formula; symmetry; system; functional; remark; result; measured
Rb2AuCuSe2; C2/m; -; HSE06; doubtful: it includes the strain energy of another functional's geometry; energy of formation -0.8 eV per atom; -
ordered Ta2Ge0.5Si0.5; I422; -; r2SCAN+rVV10; -; volume 16 Å³ per atom; -
ordered K0.5Na0.5AuTe; Amm2; -; r2SCAN+D3(BJ); -; hole mass (harmonic mean over directions) 0.564 m_e; -
ordered Ti0.5Hf0.5WN2; Pmm2; -; PBEsol; -; volume 10 Å³ per atom; -
Sn2GeS3Se3; P3m1; -; PET-OMat-S+D3(BJ) (machine-learned potential); -; lowest optical phonon at the zone centre (negative if imaginary) 21.56 cm⁻¹; -
FrK4Br5; Immm; -; HSE06; -; calculated smallest direct gap 5.230 eV; -
ordered Hg0.25Mg0.75Te; Amm2; uniaxial [001] strain of +1%; r2SCAN; -; lowest optical phonon at the zone centre (negative if imaginary) 23.88 cm⁻¹; -
Ba6BiSb2Br3; C2/m; -; rev-vdW-DF2; doubtful: it includes the strain energy of another functional's geometry; energy of formation -1.6 eV per atom; -
ScAuIn5; P4/mmm; -; BEEF-vdW; -; volume 25 Å³ per atom; -
ordered BeS0.5Se0.5; P-4m2; (100) biaxial strain, ε = +1%; PBEsol; -; volume 16 Å³ per atom; -
ordered AgIn0.5Ga0.5Se2; I-4; -; SCAN; -; calculated band gap 0.5 eV; AgIn0.5Ga0.5Se2 (alloy, I-42d): band gap = 1.4 eV (optical transmission edge)
hexagonal WC; P-6m2; +4.5% shear strain between [0001] and [11-20]; MACE-MPA-0 (machine-learned potential); -; lowest optical phonon at the zone centre (negative if imaginary) 558.0 cm⁻¹; -
FeAl; Imma; +1% biaxial strain in the (001) plane; HSE06; doubtful: it relaxed to a cell whose proportions differ from the given one's by over 8%; "density of states within about 0.2 eV of the Fermi level 0.301 states/eV per atom; spin polarisation near the Fermi level -47.18 %; largest spin moment on one atom 2.867 μB; energy relative to the unstrained cell 1.871 meV/atom; mean in-plane stress, positive in tension 2.022 GPa"; unstrained FeAl (Pm-3m): ordered moment = 0 μB (for Fe)
ordered Ba0.5Sr0.5SnSe3; Amm2; -; LDA; -; density of states within about 0.2 eV of the Fermi level 0.281 states/eV per atom; -
NbZr5C6; P-3m1; -; PET-OMAD-S (machine-learned potential); -; bulk modulus 230 GPa; -
Zr3FeZn2; P4/mmm; -; HSEsol; doubtful: the run may have ended in a false, metastable or unconverged electronic or spin state; "density of states within about 0.2 eV of the Fermi level 0.473 states/eV per atom; spin polarisation near the Fermi level 5.63 %; largest spin moment on one atom 2.236 μB"; -